Simulation summary

formula  symmetry  experiment  method  result
chalcopyrite lithium gallium selenide  -  a = 5.863, c = 10.732 Å (single crystal, 296 K, single-crystal X-ray diffraction); LiGaSe2 (Pna21): density 4.24 g/cm³ (single crystal, calculated from X-ray cell)  PBEsol  crystallographic density Dx 4.226 g/cc; nearest-neighbor distance averaged over all atoms 2.441 Å; length of lattice vector a 5.848 Å; c-axis lattice parameter 10.78 Å; average distance from the Li site to its 4 nearest neighbors 2.526 Å
MgPbO2  No. 38  -  rev-vdW-DF2  crystallographic density Dx 7.591 g/cc; nearest-neighbor distance averaged over all atoms 2.157 Å; length of lattice vector a 3.095 Å; unit-cell edge length b 3.084 Å; c-axis lattice parameter 12.08 Å; average distance from the Pb site to its 5 nearest neighbors 2.537 Å
titanium disilicide  No. 139  TiSi2 (orthorhombic, Fddd): density 4150 kg/m³  PBEsol  crystallographic density Dx 4.136 g/cc; nearest-neighbor distance averaged over all atoms 2.612 Å; length of lattice vector a 3.168 Å; c-axis lattice parameter 8.327 Å; minimum Ti–neighbor distance d_min 2.659 Å
hcp platinum  -  Pt (fc cubic, Fm-3m): density 21.5 g/cm³ (293 K)  r2SCAN  crystallographic density Dx 21.03 g/cc; nearest-neighbor distance averaged over all atoms 2.734 Å; length of lattice vector a 2.734 Å; c-axis lattice parameter 4.760 Å; minimum Pt–neighbor distance d_min 2.734 Å
TaPtS2Se2  No. 12  -  rVV10  crystallographic density Dx 7.443 g/cc; nearest-neighbor distance averaged over all atoms 2.514 Å; length of lattice vector a 13.08 Å; unit-cell edge length b 3.632 Å; c-axis lattice parameter 6.236 Å; cell angle beta (conventional cell) 115.8 deg
ZrHfGe2  Pmmn  -  PBE  crystallographic density Dx 8.983 g/cc; nearest-neighbor distance averaged over all atoms 2.756 Å; length of lattice vector a 3.970 Å; unit-cell edge length b 7.630 Å; c-axis lattice parameter 5.066 Å; average distance from the Hf site to its 10 nearest neighbors 2.993 Å
TiNi2Cu  No. 225  -  PBEsol  crystallographic density Dx 8.083 g/cc; nearest-neighbor distance averaged over all atoms 2.481 Å; length of lattice vector a 5.729 Å; average distance from the Cu site to its 8 nearest neighbors 2.481 Å
TaSTe  No. 187  -  rVV10  crystallographic density Dx 8.014 g/cc; nearest-neighbor distance averaged over all atoms 2.677 Å; length of lattice vector a 3.497 Å; c-axis lattice parameter 13.33 Å; average distance from the Ta site to its 6 nearest neighbors 2.677 Å